crystal	space group	case	experiment	method	remark	result
InGaAlN3	Imm2	-	-	LAK	-	volume per atom 12.6 Å^3/atom
LiInI₄O₁₂	P1̄, No. 2	nanosheet, 2-layer-thick film	bulk LiInI4O12 (P-1): band gap = 4.27 eV (optical diffuse reflectance)	HSE06+D3	-	calculated energy gap 4.75 eV
HfPt₄Se₉Te	P3m1, No. 156	Te_Se⁰ defect (site 4 of 9), supercell of 45 atoms	-	r2SCAN+D3(BJ)	-	average outward displacement of the defect's nearest neighbors 0.066 Å; displacement d_max of the most displaced host atom 0.099 Å
VPt3S2Se6	Pm	-	-	r2SCAN+D3(BJ)	-	density of states within about 0.4 eV of the Fermi energy 0.338 states/eV per atom; spin polarization near the Fermi level 43.45 %; largest atomic spin magnetic moment 1.641 μB
MgAuZn₂ (100)	I4̄m2, No. 119	12.2 Å thick	-	AM05	-	density of states within about 0.2 eV of the Fermi energy 0.263 states/eV per atom
ScNi₂Al₃	P6₃/mmc, No. 194	Au_Ni defect, 1 of 16 replaced	-	AM05	doubtful: it includes the strain energy of another functional's geometry	substitutional energy 0.44 eV
ordered Mg₀.₄Cd₀.₆Se₀.₆Te₀.₄	R3m, No. 160	-	-	r²SCAN	-	calculated energy gap 0.87 eV
L11 PtCu	R3̄m, No. 166	Cd_Pt defect, 12.5% Cd doping	-	HSE	-	density of states within about 0.4 eV of the Fermi energy 0.337 states/eV per atom
LaAlSi₂ (112̄0)	P3̄m1, No. 164	8.3 Å thick	-	r²SCAN	-	mean nearest-neighbour distance 2.595 Å; distance between the top and bottom atomic planes of the slab 6.570 Å; shortest interatomic distance 2.374 Å
TiV₂Si₆	C222, No. 21	-	-	r²SCAN	-	density of states within about 0.4 eV of the Fermi energy 0.349 states/eV per atom
HfWRuC	P6̄m2, No. 187	V_W⁰ defect, supercell of 32 atoms	-	r2SCAN+SOC	-	density of states within about 0.4 eV of the Fermi energy 0.547 states/eV per atom
ordered PtSe₁.₂Te₀.₈	P3m1, No. 156	-	-	rev-vdW-DF2	-	density of states within about 0.4 eV of the Fermi energy 0.320 states/eV per atom
BaNb₅O₈	P4/m, No. 83	Nbᵢ⁰ defect, 28-atom simulation cell, with respect to the elemental phases	-	GGA-PBEsol	-	formation energy 7.24 eV
Zr₄NiCu	P4/mcc, No. 124	V_Zr⁰ defect, supercell of 24 atoms	-	LDA	-	density of states within about 0.4 eV of the Fermi energy 1.159 states/eV per atom
Ba2Au	I4/mmm	neutral Ba interstitial, 27-atom cell	-	GGA-PBEsol	-	density of states within about 0.4 eV of the Fermi energy 0.902 states/eV per atom
L12 FePd₃	Pm3̄m, No. 221	Ta_Pd defect, 1 of 24 replaced	-	MGGAC	doubtful: the average over energy may be far from the value at the Fermi level itself, and can even change the other way	density of states within about 0.4 eV of the Fermi energy 0.693 states/eV per atom; spin polarization near the Fermi level -49.25 %
UPd₂Al₃	P6/mmm, No. 191	-	ordered moment = 0.85 μB (hexagonal, for U)	LDA	not the ground state	density of states within about 0.4 eV of the Fermi energy 1.402 states/eV per atom; spin polarization near the Fermi level 62.19 %; largest atomic spin magnetic moment 1.819 μB
Pt₂PdF₉	P321, No. 150	V_Pt⁰ defect, 36-atom simulation cell, with respect to the elemental phases	-	optB88-vdW	doubtful: it includes the strain energy of another functional's geometry	formation energy 1.75 eV
SrCo₂Ga₅ (100)	Immm, No. 71	5.9 Å thick	-	r2SCAN+rVV10	-	electron work function 3.96 eV
Sc₆Zn₅Si	Cmmm, No. 65	Sc_Zn⁰ defect (site 2 of 3), supercell of 36 atoms	-	HISS	-	density of states within about 0.4 eV of the Fermi energy 0.497 states/eV per atom
Sr₃Ag₂	R3̄, No. 148	V_Sr⁰ defect (14-fold site), Ag-rich case, periodic cell with 30 atoms	-	GGA-PBEsol	-	formation energy 0.71 eV
NaGeSbO5	C2/c	Sn substituting for Ge, 1 in 6	-	GGA-PBEsol	-	calculated widest DOS gap near the Fermi level E_F 2.067 eV; calculated energy gap between occupied and unoccupied states 2.067 eV
NaFeGe2O6	C2/c	(001) surface, 10.5 Å film	-	HISS	not the ground state	electron affinity χ 5.34 eV
SrScSn	P4/nmm	(100) surface, 9.5 Å film	-	WC	doubtful: it includes the strain energy of another functional's geometry	surface energy per unit area 0.90 J/m^2
BaVNiAs₂ (100)	I4̄m2, No. 119	4.0 Å thick	-	r²SCAN	-	net magnetization 0.20 μB per atom
chalcopyrite cadmium germanium phosphide	I4̄2d, No. 122	F_P defect, 1 of 16 replaced	-	r²SCAN	-	substitutional energy -1.37 eV
La2AuSi2	C2/m	-	-	WC	-	density of states within about 0.4 eV of the Fermi energy 0.699 states/eV per atom
Ca₂AgIn₈	P4/mmm, No. 123	-	-	HSE	-	density of states within about 0.4 eV of the Fermi energy 0.374 states/eV per atom
Ge₆Si₅C₃	Cm, No. 8	C_Ge⁰ defect (site 3 of 6), supercell of 28 atoms	-	HSE	-	density of states within about 0.4 eV of the Fermi energy 0.024 states/eV per atom
SrMg₅Zn₂	Immm, No. 71	-	-	SCAN+rVV10	-	density of states within about 0.4 eV of the Fermi energy 0.449 states/eV per atom
VFeCo₄B₈	C2/m, No. 12	-	-	GGA-PBEsol	-	calculated energy gap 0.00 eV
Ti₂WCu (110)	P4/mmm, No. 123	6.7 Å thick	-	GGA-PBEsol	-	surface energy per unit area 2.39 J/m^2